According to r²SCAN, KCrZrS4 (space group Pm) has a formation energy per atom of -1.5 eV atom⁻¹.
According to r²SCAN, KNaMoO4 (space group P2_1/m) has a formation energy per atom of -2.2 eV atom⁻¹.
At the r²SCAN level, NiAl4 (space group C2/c) shows a formation energy per atom of -0.2 eV atom⁻¹.
At the r²SCAN level, MoRu5Ga4 (space group P4/mmm) shows a formation energy per atom of -0.3 eV atom⁻¹.
According to r²SCAN, V2Ni6Rh (space group C2/m) has a formation energy per atom of -0.2 eV atom⁻¹.
According to r²SCAN, RaLuAgS3 (space group C2/m) has a formation energy per atom of -1.8 eV atom⁻¹.
At the r²SCAN level, BaCo4B4 (space group P4_2/n) shows a formation energy per atom of -0.1 eV atom⁻¹.
At the r²SCAN level, rocksalt LaN shows a formation energy per atom of -1.5 eV atom⁻¹. When LaN (Fm-3m) is measured, the formation enthalpy is -316.9 kJ/mol (powder, 298 K, oxide melt solution calorimetry).
At the r²SCAN level, BaSi2O2N2 (space group Cmc21) shows a formation energy per atom of -2.3 eV atom⁻¹.
At the r²SCAN+rVV10 level, C7H7Cl2N (space group P2_1/c) shows a formation energy per atom of -0.1 eV atom⁻¹.
According to r²SCAN, Hf (space group Im-3m) has a formation energy per atom of 0.2 eV atom⁻¹.
According to r²SCAN+rVV10, Al2Si2O5(OH)4 (space group Cc) has a formation energy per atom of -2.5 eV atom⁻¹. Experimentally, it has a formation enthalpy of -4097 kJ/mol (dickite).
At the r²SCAN+rVV10 level, CaY2Po4 (space group P2/m) shows a formation energy per atom of -1.4 eV atom⁻¹.
According to r²SCAN, NbPd2Zn3 (space group P4/mmm) has a formation energy per atom of -0.4 eV atom⁻¹.
According to r²SCAN, CrPd15Sb4 (space group P4/mmm) has a formation energy per atom of -0.3 eV atom⁻¹.
At the r²SCAN level, La2PdAu3Ge4 (space group P-4m2) shows a formation energy per atom of -0.7 eV atom⁻¹.
At the r²SCAN+U level, CuMgGe2O6 (space group C2/c) shows a formation energy per atom of -1.9 eV atom⁻¹.
According to r²SCAN, Np2Au3Al4Si2 (space group Cmmm) has a formation energy per atom of -0.6 eV atom⁻¹.
According to r²SCAN, Mg2HgF6 (space group P-31m) has a formation energy per atom of -3.1 eV atom⁻¹.
At the r²SCAN+rVV10 level, Fr3PtH5 (space group P4/mbm) shows a formation energy per atom of -0.4 eV atom⁻¹.
According to r²SCAN+rVV10, Rb3Pu3SnTe8 (space group R-3m) has a formation energy per atom of -1.2 eV atom⁻¹.
According to r²SCAN, Fe3Co (space group C2/m) has a formation energy per atom of -0.1 eV atom⁻¹.
At the r²SCAN+rVV10 level, Sr6Si2NCl (space group Fm-3m) shows a formation energy per atom of -0.8 eV atom⁻¹.
According to r²SCAN, TiV2Cr (space group Immm) has a formation energy per atom of 0.1 eV atom⁻¹.
According to r²SCAN, RuPt2 (space group I4/mmm) has a formation energy per atom of 0.0 eV atom⁻¹.
According to r²SCAN, MgIrGe (space group P4/nmm) has a formation energy per atom of -0.5 eV atom⁻¹.
At the r²SCAN level, fcc Ru shows a formation energy per atom of 0.1 eV atom⁻¹.
According to r²SCAN, ordered PdSn0.75Ge0.25 (space group Pm) has a formation energy per atom of -0.5 eV atom⁻¹.
According to r²SCAN, TmAg2In (space group Fm-3m) has a formation energy per atom of -0.4 eV atom⁻¹.
According to r²SCAN, Ir2ZrIn (space group I4/mmm) has a formation energy per atom of -0.7 eV atom⁻¹.
According to r²SCAN+rVV10, Tl3CrS3 (space group P21/m) has a formation energy per atom of -0.7 eV atom⁻¹.
At the r²SCAN+rVV10 level, Ca3Al2Sb4 (space group C2/c) shows a formation energy per atom of -0.8 eV atom⁻¹.